Calculated properties

Within MS-B86bl, the barium niobium titanium oxide Ba₃Nb₂TiO₉ [P3̄m1] is found to have a density of states within about 0.4 eV of the Fermi level of 0.238 states/eV per atom. Within G0W0+BSE, the lithium zirconium tin oxide Li₈ZrSnO₈ [Amm2] is found to have a binding energy of the lowest direct exciton of 1.375 eV, an energy of the lowest bright exciton of 5.061 eV and a refractive index at 589 nm with excitons of 1.754. Within PBEsol, intermetallic Mn₂Cd₅Ga [Pbam] (remark: without LO-TO splitting) is found to have a highest zone-center phonon frequency of 176 cm-1. Within MACE-MPA-0 (machine-learned potential), the plutonium iridium boride PuIr₃B₂ [P6/mmm] is found to have a volume of 14 Å³/atom. Within MACE-MPA-0+D3(BJ) (machine-learned potential), strontium acetylide [P1̄] (started as P-1 (form 2)) is found to have a volume of 18 Å³/atom. When SrC2 (I4/mmm) is measured, the volume is 19.09 Å³/atom (diffraction). A two-dimensional crystal of plutonium(III) chloride was studied in PBEsol+U, where its ionization energy equals 6.9 eV. Within r2SCAN, molybdenum monoarsenide [Cmcm] is found to have a density of states within about 0.4 eV of the Fermi level of 0.640 states/eV per atom, a shear modulus (Hill average) of 93.36 GPa, a Young's modulus (Hill average) of 240.8 GPa, a Poisson's ratio (Hill average) of 0.290, a longitudinal speed of sound in a polycrystal of 5.935 km/s and a transverse speed of sound in a polycrystal of 3.228 km/s. Within r2SCAN, TaMoIr2Co4 [Cmmm] (+1.5% uniaxial strain along [001]) is found to have a density of states within about 0.2 eV of the Fermi level of 0.451 states/eV per atom, a spin polarisation near the Fermi level of -36.39 % and a largest spin moment on one atom of 0.888 μB. Within TASK, C₁₄H₁₄Cl₂HgN₂O [P1̄] (remark: doubtful) is found to have a mean electron effective mass of 5.16 m_e. Within PBEsol, Cd₂ZnS₂Te [P3m1] (+1.5% uniaxial strain along [1-100]) is found to have a volume of 26 Å³/atom. Within PBEsol, the lead tin titanium oxide Pb₂SnTiO₆ [Fm3̄m] is found to have a lowest optical phonon at the zone centre (negative if imaginary) of -139.9 cm⁻¹. the titanium tin platinum telluride TiSnPtTe₆ [R3] was studied in r2SCAN, where its density of states within about 0.2 eV of the Fermi level equals 0.556 states/eV per atom. the niobium titanium tantalum carbide Nb₂TiTaC₄ [P3m1] was studied in MACE-MPA-0 (machine-learned potential), where its lowest optical phonon at the zone centre (negative if imaginary) equals 98.29 cm⁻¹. cubic perovskite SrTaO3 [Pm-3m] was studied in r2SCAN, where its volume equals 13 Å³/atom. Within PBEsol+D3, C₂H₇N₃S₂ [P1̄] (at 1 GPa) is found to have a mean electron effective mass of 1.52 m_e. Within PET-OMat-S (machine-learned potential), the cerium iridium phosphide CeIr₂P₂ [I4/mmm] is found to have a lowest optical phonon at the zone centre (negative if imaginary) of 79.05 cm⁻¹. Within MACE-MPA-0 (machine-learned potential), Hf₂Zr₂C₃O [R3̄m] (at 15 GPa) is found to have a volume of 12 Å³/atom. Within PBEsol, Cs2NaNF6 [Fm-3m] is found to have a formation energy of -1.6 eV/atom. PbS [Amm2] (+1% biaxial strain in the (001) plane) was studied in HSE06, where its theoretical smallest direct gap equals 1.227 eV, its energy relative to the unstrained cell equals 0.226 meV/atom and its mean in-plane stress, positive in tension equals 0.226 GPa. Experimentally, unstrained PbS (rocksalt, Fm-3m) has a smallest direct gap of 0.41 eV (300 K). CaLaMn4As4 [P4/mmm] was studied in SevenNet-0 (machine-learned potential), where its shear modulus (Hill average) equals 17.38 GPa, its Young's modulus (Hill average) equals 46.72 GPa, its elastic constant C11 equals 73.55 GPa, its elastic constant C12 equals 25.85 GPa, its elastic constant C13 equals 47.45 GPa and its elastic constant C33 equals 64.57 GPa. Ga₂SeSTe [Cc] (+3% shear strain between [010] and [001]) was studied in LDA, where its theoretical band gap equals 1.7 eV. the barium tin sulfide Ba₃SnS₄ [Pmm2] was studied in PBEsol (remark: doubtful), where its mean electronic relative permittivity equals 7.157 and its long-wavelength refractive index (mean over directions) equals 2.675. Within LAK, intermetallic LaIr₃Ni₂ [P6/mmm] is found to have a density of states within about 0.2 eV of the Fermi level of 0.797 states/eV per atom. In5AsSb4 [I-4] was studied in SevenNet-0+D3(BJ) (machine-learned potential), where its shear modulus (Hill average) equals 11.46 GPa, its Young's modulus (Hill average) equals 31.57 GPa, its elastic constant C11 equals 56.18 GPa, its elastic constant C12 equals 35.05 GPa, its elastic constant C13 equals 36.96 GPa and its elastic constant C33 equals 55.16 GPa.